Ba2PdO4 (space group Pbam) | DFT-r2SCAN | atomic volume 16.1 Å³ per atom
orthorhombic Rb<sub>2</sub>Ag<sub>2</sub>HfS<sub>4</sub> (space group C222, no. 21) | DFT-r2SCAN | r2SCAN electronic dielectric constant 4.30
hexagonal Ni<sub>7</sub>Sn (space group P-6m2, no. 187) | DFT-r2SCAN | formation energy 0.02 eV per atom
Nb<sub>7</sub>Ni<sub>6</sub> mu phase, (10-11)-oriented surface | DFT-r2SCAN | E<sub>surf</sub> 2.59 J/m^2
tetragonal Y<sub>2</sub>Ru<sub>5</sub>Ga<sub>9</sub> (space group I4/mmm, no. 139), (103)-oriented surface | DFT-r2SCAN | E<sub>surf</sub> 1.57 J/m^2
tetragonal Sc<sub>3</sub>Ge<sub>2</sub> (space group P4/mbm, no. 127), (100)-oriented surface | DFT-r2SCAN | E<sub>surf</sub> 1.39 J/m^2
LiSrYS3 (space group C2/m) | DFT-r2SCAN | bulk modulus B<sub>0</sub> 59 GPa
rhombohedral GaGeSe (space group R-3m, no. 166) | DFT-HSE06 | calculated E<sub>g</sub>^dir 1.08 eV | mass per unit volume 4.71 g cm⁻³ | decomposition energy (negative if stable) 8 meV per atom
orthorhombic Y<sub>4</sub>Mo<sub>4</sub>O<sub>11</sub> (space group Pbam, no. 55) | DFT-r2SCAN | atomic volume 12.6 Å³ per atom [measured: volume = 12.54 Å³/atom (293 K, diffraction)]
2H-CdI<sub>2</sub> | r²SCAN+rVV10 | magnetic moment per atom 0.00 μB/atom
orthorhombic BaLaAlO<sub>4</sub> (space group P2<sub>1</sub>2<sub>1</sub>2<sub>1</sub>, no. 19) | an estimate of Ce³⁺'s light (PBEsol ΔSCF and a learned potential's force constants, scaled to measurement) | est. Ce(III) 5d-to-4f transition energy in emission 2.94 eV
Zr4AlN2 (space group Cmcm) | DFT-r2SCAN | bulk modulus B<sub>0</sub> 168 GPa
Zr3BiTe (space group P4/nmm) | r²SCAN+rVV10 | weighted surface energy γ̄ (Wulff shape) 0.48 J/m^2 | Wulff area fraction of the main facet family 67 % | flatness of the crystal's equilibrium form 4.54 | degree of elongation of the equilibrium particle shape 1 | Wulff shape sphericity Ψ 0.64 | formation energy at a particle size of 5 nm -0.411 eV per atom
orthorhombic LuNiIr (space group Imma, no. 74) | DFT-r2SCAN | bulk modulus B<sub>0</sub> 186 GPa
orthorhombic Ti<sub>3</sub>VN<sub>2</sub> (space group Cmcm, no. 63) | DFT-r2SCAN | mass per unit volume 5.22 g cm⁻³ | decomposition energy (negative if stable) 57 meV per atom | cohesive energy (E<sub>coh</sub>) 6.06 eV per atom | density of states at the Fermi level 0.50 per eV per atom
cubic Ca<sub>2</sub>SiO<sub>4</sub> (space group Fd-3m, no. 227) | HSE06 with spin-orbit coupling where it matters, over all directions | electron band mass 0.62 m_0
orthorhombic ReOs (space group Pmma, no. 51), (111)-oriented surface | DFT-r2SCAN | E<sub>surf</sub> 3.71 J/m^2
orthorhombic ScGe (space group Cmcm, no. 63) | r²SCAN+rVV10 | G 66 GPa | E 162 GPa
NbSbO4 (space group P-1) | DFT-r2SCAN | mass per unit volume 5.54 g cm⁻³ | decomposition energy (negative if stable) 42 meV per atom | cohesive energy (E<sub>coh</sub>) 5.63 eV per atom [measured: NbSbO4 (stibiocolumbite, Pna21): density = 5.68 g/cm³]
LiMg14AlO16 (space group P4/mmm), (110) surface | DFT-r2SCAN | E<sub>surf</sub> 1.09 J/m^2
orthorhombic BaMg<sub>10</sub>Al<sub>2</sub> (space group Fmmm, no. 69) | DFT-r2SCAN | average formation energy E<sub>f</sub> for a vacancy set 0.97 eV
pre-perovskite PbTiO<sub>3</sub> | DFT-r2SCAN | formation energy -2.54 eV per atom [measured: PbTiO3 (P4mm): formation enthalpy = -1191 kJ/mol (single crystal, 298 K, Knudsen effusion mass spectrometry with DSC heat capacities)]
Hg3CdTe4 (space group P-43m) | HSEsol (remark: without spin-orbit coupling) | calculated bandgap 0.29 eV
InS (space group Pnnm), N on S's site | the study of a defect (r²SCAN, along one configuration coordinate) | full width at half height of the defect luminescence band at 300 K 0.38 eV | defect Huang-Rhys factor S 21.6
tetragonal Cd<sub>2</sub>TeSe (space group P-4m2, no. 115), substitutional Ag on the Cd site (Ag<sub>Cd</sub>) | the study of a defect (r²SCAN+rVV10, along one configuration coordinate) | full width at half height of the defect luminescence band at 300 K 0.17 eV
α-GaGeTe | r²SCAN+D4 | formation energy -0.28 eV per atom
Sc8OsPt2 (space group C2/m) | DFT-r2SCAN | atomic volume 20.5 Å³ per atom
Cu2Te3 (space group C2/m) | r²SCAN+rVV10 | atomic volume 25.5 Å³ per atom
rhombohedral InSb<sub>3</sub>Se<sub>6</sub> (space group R3m, no. 160) | HSE06+D3 | formation energy -0.36 eV per atom
Ca2Mn3O8 (space group C2/m), (31-1) surface | HSE06, as a correction to r²SCAN | depth of the HSE06 conduction band minimum below the vacuum level 3.84 eV | HSE06 ionization potential 7.33 eV
orthorhombic La<sub>2</sub>Zr<sub>3</sub>Ge<sub>4</sub> (space group Pnma, no. 62) | DFT-r2SCAN | mass per unit volume 6.84 g cm⁻³ | decomposition energy (negative if stable) 6 meV per atom | cohesive energy (E<sub>coh</sub>) 5.43 eV per atom | density of states at the Fermi level 0.54 per eV per atom
monoclinic Sn<sub>4</sub>(CO<sub>3</sub>)Cl<sub>6</sub>·H<sub>2</sub>O (space group P2<sub>1</sub>/m, no. 11), (001)-oriented surface | HSE06, as a correction to r²SCAN+rVV10 | HSE06 ionization potential 6.82 eV | depth of the HSE06 conduction band minimum below the vacuum level 2.99 eV